Simulation summary

## filled skutterudite Fe4LaSb12
LAK results
volume: 25.3 Å³ per atom

## inverse spinel NiFe2O4 (Imma)
revPBE+D3 results
remark: D3 may have made this false
volume: 10.2 Å³ per atom

## CePt2 (Fd-3m)
PBE+D3 results
volume: 18.9 Å³ per atom

## SiS2-type BeBr2
optB86b-vdW results
volume: 26.2 Å³ per atom
measured: volume 26.77 Å³/atom (diffraction)

## Ba6SbB3S12 (P21/c)
PBE0 results
volume: 26.0 Å³ per atom
measured: volume 25.59 Å³/atom (293 K, diffraction)

## BaLa2ZnO5 (I4/mcm)
HSEsol results
volume: 14.8 Å³ per atom
measured: volume 15.37 Å³/atom (diffraction)

## cubic elpasolite MnKCs2F6
PBEsol, at 300 K with vibrations, on the crystal relaxed again in that results
volume: 18.8 Å³ per atom

## Sr2ZnSn2OS6 (P-421m)
SCAN results
volume: 24.6 Å³ per atom

## cotunnite-type SrH2 (Pnma)
GGA-PBEsol results
volume: 14.3 Å³ per atom
measured: volume 14.93 Å³/atom (293 K, diffraction)

## AlHfAu2 (Fm-3m)
revPBE+D3 results
volume: 17.3 Å³ per atom

## Pb4Ga4GeS12 (P-421c)
vdW-DF2 results
volume: 26.6 Å³ per atom
measured: volume 23.43 Å³/atom (293 K, diffraction)

## SnCs2P2Se6 (P21/c)
GGA-PBEsol results
volume: 32.4 Å³ per atom
measured: volume 32.97 Å³/atom (293 K, diffraction)

## cubic CoKF3
AM05 results
volume: 13.2 Å³ per atom
measured: volume 13.49 Å³/atom (diffraction)

## Rh3Ce (Pm-3m)
OFR2 results
volume: 16.1 Å³ per atom
measured: volume 16.28 Å³/atom (diffraction)

## zircon-type VNdO4
PBE+U results
volume: 14.9 Å³ per atom
measured: volume 14.39 Å³/atom (diffraction)

## K2CuIn3Se6 (C2/c)
r2SCAN+D3 results
volume: 28.8 Å³ per atom
measured: volume 28.88 Å³/atom (293 K, diffraction)